First-principles data

hexagonal Cs<sub>3</sub>CrTe<sub>3</sub> (P6<sub>3</sub>/mcm) was studied in r2SCAN (remark: the magnetic order is undecided), where its largest atomic moment equals 3.35 μB, its magnetisation equals 0.11 T and its lead of parallel spins over the best other order equals 0.0 meV per magnetic atom. Within r2SCAN, triclinic MgCr<sub>3</sub>HfN<sub>5</sub> (P-1) is found to have a volume of 10 Å³ per atom. Within r²SCAN+U, NiMnO(AsO4) (C2/c) is found to have a density of 4.82 g/cm³ and an energy above competing phases of 19 meV/atom. Within r²SCAN+rVV10, monoclinic Mg<sub>3</sub>Br<sub>4</sub>Cl<sub>2</sub> (C2/c) is found to have a computed band gap of 5.4 eV. Within r²SCAN+rVV10, Th2Os2I (P63/mmc) is found to have a density of 11.59 g/cm³, an energy above competing phases of 135 meV/atom, a cohesive energy of 6.78 eV/atom and a states at Fermi level of 0.88 per eV per atom. Within r²SCAN+rVV10, tetragonal caesium lead triiodide (CsPbI<sub>3</sub>) (P4/mbm) is found to have a density of 5.01 g/cm³, an energy above competing phases of 37 meV/atom and a cohesive energy of 2.81 eV/atom. Within r2SCAN, orthorhombic Co<sub>6</sub>PdPt (Pmma) is found to have a density of 11.38 g/cm³, an energy above competing phases of 11 meV/atom, a cohesive energy of 4.82 eV/atom and a states at Fermi level of 0.45 per eV per atom. As measured, Li2CuO2 (Immm) has a formation enthalpy of -1.613 eV/atom (powder, 298 K, oxide melt drop solution calorimetry). orthorhombic dilithium cuprate (Li<sub>2</sub>CuO<sub>2</sub>) (Immm) was studied in r2SCAN, where its energy of formation equals -1.6 eV per atom. Within r2SCAN, LuScIr6B4 (P6/mmm) is found to have a largest atomic moment of 0.28 μB, a magnetisation of 0.00 T, a size of the spin polarisation at Fermi level of 0.0 % and a lead of parallel spins over the best other order of -2 meV per magnetic atom. Within r2SCAN, tetragonal TiTa<sub>3</sub>Se<sub>2</sub> (P4mm) is found to have a density of 10.77 g/cm³, an energy above competing phases of 2 meV/atom, a cohesive energy of 6.31 eV/atom and a states at Fermi level of 0.37 per eV per atom. tetragonal Cs<sub>4</sub>MnPF<sub>3</sub> (P4/nmm) was studied in HSE06, where its band gap by HSE06 equals 1.11 eV. β-TeI (C2/m) was studied in r²SCAN+rVV10, where its net moment equals 0.0 μB per atom.